r²SCAN gives nickel monosilicide [No. 12] a K<sub>0</sub> of 194 GPa. In the lab, NiSi (Pnma) shows a bulk modulus of 165 GPa (powder, 300 K, synchrotron X-ray diffraction in a diamond anvil cell). SevenNet-l3i5 (machine-learned potential) gives Ag<sub>2</sub>Cu<sub>7</sub> [No. 162] (same cell size and shape as Ni<sub>2</sub>Cu<sub>7</sub>) a K<sub>0</sub> of 317 GPa.